First-principles data

With GGA-PBE, we obtain for ZnSn2GeO4 (space group Cm, No. 8) (+2.4% biaxial strain in the (100) plane) a volume of 17.9 Å³/atom.
With rigid-ion Morse (force field), we obtain for Mg2SnGeO6 (space group R3, No. 146) a shear modulus (Hill average) of 106.9 GPa, a Young's modulus (Hill average) of 272.8 GPa, an elastic constant C11 of 350.6 GPa, an elastic constant C12 of 128.2 GPa, an elastic constant C13 of 131.6 GPa and an elastic constant C33 of 339.8 GPa.
Calculations on LaAs3O8 (space group Cm) with GGA-PBEsol yield a calculated smallest direct gap of 2.514 eV.
Calculations on C15 CaAl2 (space group Fd-3m) with MACE-MPA-0 (machine-learned potential) yield a shear modulus (Hill average) of 41.02 GPa, a Young's modulus (Hill average) of 99.11 GPa, an elastic constant C11 of 109.6 GPa, an elastic constant C12 of 30.13 GPa, an elastic constant C44 of 41.91 GPa and a Poisson's ratio (Hill average) of 0.208. In experiments on it, the Young's modulus is 85.5 GPa (nanoindentation) and the C11 is 97 GPa.
Calculations on ZnO (space group P42/mnm, No. 136) (-0.5% biaxial strain in the (001) plane) with GGA-PBE (remark: doubtful) yield a static dielectric constant of 10.2. In the lab, unstrained ZnO (P63mc) shows a static permittivity of 8.5 (300 K).
With GGA-PBE, we obtain for Ge2Bi2STe4 (space group Cm, No. 8) (remark: doubtful: the gap is so narrow that the bands may be inverted) a hole mass (harmonic mean over directions) of 0.329 m_e.
With PET-OMAD-S+D3(BJ) (machine-learned potential), we obtain for Ga3P2Sb (space group P3m1, No. 156) a volume of 22.0 Å³/atom.
Calculations on ZrGeO4 (space group I-4m2) with r²SCAN yield a formation energy of -2.68 eV/atom.
With PET-OMAD-S (machine-learned potential), we obtain for zinc-blende InSb (space group F-43m) a Vickers hardness (empirical estimate) of 3.540 GPa, a longitudinal speed of sound in a polycrystal of 3.751 km/s, a transverse speed of sound in a polycrystal of 2.032 km/s and an elastic Debye temperature of 207.2 K. In the lab, it shows a Vickers hardness of 2.2 GPa (sphalerite, 50 g load), a longitudinal speed of sound of 3.7 km/s, a transverse speed of sound of 1.91 km/s (293 K) and a Debye temperature of 202 K.
With GGA-PBE, we obtain for Fe2Ni5 (space group C2/m) (+3% biaxial strain in the (001) plane) a density of states within about 0.2 eV of the Fermi level of 1.068 states/eV per atom, a spin polarisation near the Fermi level of -69.33 % and a largest spin moment on one atom of 2.786 μB.
With SCAN, we obtain for SnSi2O6 (space group C222, No. 21) a calculated smallest direct gap of 4.056 eV.
Calculations on Cd5S4Te (space group I-4m2, No. 119) with Stillinger-Weber (force field) yield a volume of 26.5 Å³/atom.
With HSE06@PBE, we obtain for Y2InGaS6 (space group P-6m2, No. 187) a calculated smallest direct gap of 1.406 eV.
Calculations on B-Nb2O5 (space group C2/c, No. 15) (-1.5% uniaxial strain along [100], other dimensions held) with GGA-PBEsol yield a calculated band gap of 2.72 eV. As measured, unstrained Nb2O5 (phase not stated) has a band gap of 3.4 eV (approximate).
Calculations on CsAu3Se2 (space group P-3m1, No. 164) (-1.5% biaxial strain in the (10-10) plane) with GGA-PBEsol yield a static dielectric constant of 9.5.
With LDA, we obtain for TiSi2-type TiGe2 a density of states within about 0.2 eV of the Fermi level of 0.372 states/eV per atom.